C11: calculated and measured

cubic Laves phase LaAl2 (Fd-3m). Experiment gives 144 GPa. Calculations give 151 GPa with HSE06 hybrid DFT, 152 GPa with PBE0, 138.2 GPa with DFT (PBE), 149.2 GPa with DFT-LDA and 147.3 GPa with r2SCAN meta-GGA.

C15 CaAl2. Experiment gives 97 GPa. Calculations give 109.6 GPa with MACE-MPA-0 (machine-learned potential), 123 GPa with r2SCAN meta-GGA, 118 GPa with HSE06 hybrid DFT, 121 GPa with PBE0 and 120.6 GPa with DFT-LDA.

Cs-I. Experiment gives 2.45 GPa (0 K), 2.47 GPa (bcc, single crystal, 78 K), 2.6 GPa (bcc, C' extrapolated to 4.2 K from 63-78 K data) and 2.5 GPa (bcc, 298 K). Calculations give 2.35 GPa with DFT (PBEsol), 2.17 GPa with r2SCAN meta-GGA, 2.86 GPa with DFT-LDA, 2.3 GPa with r²SCAN+D3 and 2.19 GPa with DFT (PBE).

L12 Ni3Al. Experiment gives 224.3 GPa (cubic, single crystal), 223 GPa (single crystal, 300 K) and 230 GPa. Calculations give 286 GPa with DFT-LDA, 271.8 GPa with DFT (PBEsol), 240.4 GPa with HSE06 hybrid DFT, 249 GPa with PBE0 and 146.2 GPa with EAM (force field).

α-quartz GeO2. In the lab it is 68.1 GPa (single crystal, Brillouin scattering) and 64 GPa (single crystal, Brillouin scattering). Calculations give 55.6 GPa with SevenNet-0 (machine-learned potential), 58.66 GPa with DFT (PBE), 49.6 GPa with rigid-ion Morse (force field), 56.78 GPa with DFT (PBEsol) and 62.08 GPa with r2SCAN meta-GGA.

B2 NiAl. In the lab it is 212 GPa, 204.6 GPa (single crystal) and 199 GPa. Calculations give 249 GPa with PBE0, 205.3 GPa with PW91, 239.4 GPa with DFT-LDA, 204.7 GPa with DFT (PBE) and 223.8 GPa with DFT (PBEsol).

Fe3Al2Si3O12 garnet. Measurements give 304.8 GPa (almandine garnet, single crystal, 293 K, natural garnet). Calculations give 307 GPa with r²SCAN+U, 304 GPa with PBE0, 303 GPa with HSE06 hybrid DFT, 278 GPa with DFT (PBEsol) and 299 GPa with DFT-LDA.

cubic perovskite CsCaF3 (Pm-3m). Measurements give 102 GPa. Calculations give 113.6 GPa with r2SCAN meta-GGA, 108.2 GPa with DFT (PBEsol), 133.8 GPa with DFT-LDA, 92.32 GPa with DFT (PBE) and 91.83 GPa with PET-OMat-S (machine-learned potential).